Calculated properties

With r2SCAN, we obtain for a-Sb₁₅Se₈₅ a zero-frequency dielectric constant of 11.519. Calculations on Fe₈SiZr₃ [R3m, rhombohedral] with r²SCAN + SOC yield a MAE/V of -0.11 MJ/m³ and a magnetocrystalline energy of -0.015 meV per magnetic atom. Calculations on β-silver molybdate (geometry optimized with r2SCAN) with G0W0 and the Bethe-Salpeter equation, for the lowest exciton, which may be dark or indirect yield a theoretical optical bandgap (E_g^opt) of 3.38 eV. When Ag2MoO4 (Fd-3m) is measured, the optical gap is 3.38 eV (the highest of five samples, the lowest being 3.30 eV, at an unstated temperature, by diffuse reflectance, on a powder). With r²SCAN with HSE06 band edges, we obtain for an interstitial chromium atom (Crᵢ) in B-tantalum pentoxide a (4+/3+) transition level above the valence band of 1.38 eV, a (4+/3+) transition level below the conduction band of 3.32 eV, a (3+/2+) triple donor level above the valence band of 3.91 eV, a (3+/2+) triple donor level below the conduction band of 0.78 eV, a (2+/+) double donor level above the valence band of 4.04 eV and a (2+/+) double donor level below the conduction band of 0.66 eV. Calculations on the 193Ir Mössbauer resonance in Ir₂LaScTa [I4̄m2, tetragonal] with r2SCAN yield an iridium quadrupole splitting Δ of -3.47 mm/s, a zz component of the Ir electric-field-gradient tensor in its principal axis system of -21.3 ×10²¹ V/m² and a quadrupole asymmetry parameter for iridium of 0.60. With r2SCAN, we obtain for F₆HgKPd [C2, monoclinic] a zz component of the Hg electric-field-gradient tensor in its principal axis system of 19.9 ×10²¹ V/m² and a quadrupole asymmetry parameter for mercury of 0.32. With r2SCAN, we obtain for La4Au [I4/m] a quadrupole asymmetry parameter for lanthanum of 0.25, a zz component of the Au electric-field-gradient tensor in its principal axis system of 8.30 ×10²¹ V/m² and a quadrupole asymmetry parameter for gold of 0.00. Calculations on As₂CsIr₂ [I4/mmm, tetragonal] with r2SCAN yield a zz component of the Ir electric-field-gradient tensor in its principal axis system of 11.4 ×10²¹ V/m² and a quadrupole asymmetry parameter for iridium of 0.00. With r²SCAN+rVV10, we obtain for Pb(001) on Pb-ended PbTiO3(100) (tetragonal perovskite structure) an interface distance d_int of 3.24 Å. Calculations on the cubic rubidium hydride (100)/tetragonal PZT 50/50 (110) [perovskite (100)] heterointerface with r²SCAN+rVV10 with HSE06 band edges yield a conduction band offset ΔE_c (positive if lower in Pb₂ZrTiO₆) of 1.03 eV. With r²SCAN+U, we obtain for Ca3CoFeO6 [R-3c] a minimum Co–O interatomic distance of 1.92 Å, a minimum Fe–O interatomic distance of 2.06 Å and a minimum Ca–O interatomic distance of 2.34 Å. With r2SCAN, we obtain for Ni3Sn-type AlLa₃ [P6₃/mmc, hexagonal] an energy of the lowest plasmon mode of 10.81 eV. Calculations on Nb₃Sb₂Te₅ [I4̄3m, cubic] with r2SCAN (remark: signs depend on the cell's orientation) yield an electronic EO coefficient r41^el of -0.09 pm/V. With r²SCAN+rVV10 with HSE06 band edges, we obtain for Ba vacancy in BaZnSnS4 [Fdd2] (site 8a at 0 0 0.5, in the growth that favours it most) (remark: further charges may be stable) a defect formation energy of the +3 charge state for E_F at the valence band edge of 2.36 eV. Calculations on Ag₃CoF₇ [P1, triclinic] with r²SCAN+U yield a minimum Co–F interatomic distance of 1.84 Å and a minimum Ag–F interatomic distance of 2.09 Å. Calculations on Al₃AuCuNiZr₃ [P6̄, hexagonal] with r2SCAN yield a zz component of the Au electric-field-gradient tensor in its principal axis system of -10.7 ×10²¹ V/m², a quadrupole asymmetry parameter for gold of 0.00, a magnitude of the Au quadrupole coupling constant of 142 MHz and an Au NQR frequency ν_NQR (highest line) of 71.1 MHz. Calculations on holes in K2PtTe2 [Immm] with HSE06 + SOC yield an absolute Seebeck coefficient S(T = 600 K) at doping level N = 1e+18 cm⁻³ of 637 μV K⁻¹, an absolute Seebeck coefficient S(T = 600 K) at doping level N = 1e+19 cm⁻³ of 439 μV K⁻¹, an absolute Seebeck coefficient S(T = 600 K) at doping level N = 1e+20 cm⁻³ of 247 μV K⁻¹ and an absolute Seebeck coefficient S(T = 600 K) at doping level N = 1e+21 cm⁻³ of 98 μV K⁻¹. With r²SCAN + SOC, we obtain for electron carriers in K₄P₃ [Cmcm, orthorhombic] (remark: The undoped crystal's own electrons and holes change the coefficient by 10 μV/K or more up to 10²⁰ per cm³ at 300 K, up to 10²¹ at 600 K and up to 10²¹ at 900 K, and the second set's often at heavier doping and lower temperature too. Those values, of which some even have their sign reversed, hang on the overlap, and on giving electrons and holes the same relaxation time. r2SCAN can close a real gap. HSE06 gives these bands no gap) an absolute Seebeck coefficient S(T = 600 K) at doping level N = 1e+18 cm⁻³ of 3 μV K⁻¹ and an absolute Seebeck coefficient S(T = 600 K) at doping level N = 1e+19 cm⁻³ of 3 μV K⁻¹. Calculations on the tetragonal tantalum arsenide (001)/tetragonal calcium peroxide (001) interface with r²SCAN+rVV10 yield an interface dipole barrier of -1.20 eV. With r2SCAN, we obtain for the 197Au Mössbauer resonance in AuBaGe₃ [I4mm, tetragonal] a gold quadrupole splitting Δ of -0.29 mm/s, a zz component of the Au electric-field-gradient tensor in its principal axis system of -2.75 ×10²¹ V/m² and a quadrupole asymmetry parameter for gold of 0.00. With r2SCAN, we obtain for Fe₅₉Ta₆B₃₅ amorphous alloy (remark: a learned potential made the glass; the density missed its lab check) a Young's modulus (Y) of 207.311 GPa, a mean coordination by solid-angle shells of 11.710 and a mean bond length by solid-angle shells of 2.405 Å. With r2SCAN, we obtain for HIrLaP [P4/nmm, tetragonal] a magnitude of the Ir quadrupole coupling constant of 167 MHz and an Ir NQR frequency ν_NQR (highest line) of 83.5 MHz. Calculations on Ga₅IrMg [P4/mmm, tetragonal] with r2SCAN yield a magnitude of the Ir quadrupole coupling constant of 204 MHz and an Ir NQR frequency ν_NQR (highest line) of 102 MHz. With r2SCAN, we obtain for the random-alloy phase of Ni₀.₁₂₅Zn₀.₈₇₅O [P6₃mc, hexagonal] a net spin moment m_s of 0.00 Bohr magnetons per atom. With r2SCAN, we obtain for CePt [Cmcm, orthorhombic] an electron occupation of the 5d subshell per cerium atom of 2.1, an occupied Ce 5d band center relative to the Fermi level of -2.74 eV, an electron occupation of the 4f subshell per cerium atom of 1.2, an occupied Ce 4f band center relative to the Fermi level of -0.37 eV, an electron occupation of the 5d subshell per platinum atom of 8.9 and an occupied Pt 5d band center relative to the Fermi level of -3.50 eV. Calculations on holes in the valence band of Bi₃InTe₆ [R3m, rhombohedral] with HSE06 + SOC yield an absolute Seebeck coefficient S(T = 900 K) at doping level N = 1e+18 cm⁻³ of -52 μV K⁻¹, an absolute Seebeck coefficient S(T = 900 K) at doping level N = 1e+19 cm⁻³ of -28 μV K⁻¹, an absolute Seebeck coefficient S(T = 900 K) at doping level N = 1e+20 cm⁻³ of 123 μV K⁻¹ and an absolute Seebeck coefficient S(T = 900 K) at doping level N = 1e+21 cm⁻³ of 116 μV K⁻¹. With r2SCAN, we obtain for IrNbNiRh [Pmmm, orthorhombic] a zz component of the Ir electric-field-gradient tensor in its principal axis system of 11.5 ×10²¹ V/m² and a quadrupole asymmetry parameter for iridium of 0.54. With r²SCAN + SOC, we obtain for VRh3In2 [P4/mmm] a V orbital magnetic moment (spin quantization axis along b) of 0.004 μB. With HSE06 + SOC, we obtain for BiCa₂MgSb [Cmc2₁, orthorhombic] a S_undoped(600 K) of 2 μV K⁻¹. Calculations on Ac₂As₂Mn₂O₃ [I4/mmm, tetragonal] with r2SCAN yield an asymptotic Curie temperature of 30 K. Calculations on interstitial Ag in amorphous LaAlO3 with HSE06 (remark: this method missed its lab check; a learned potential made the glass) yield a σ of the vertical level E − E_V over sites, q = +3 → +2 of 1.38 eV. With HSE06, we obtain for C13H5Cl4N2S [P-1] a theoretical direct gap E_g^dir of 1.58 eV.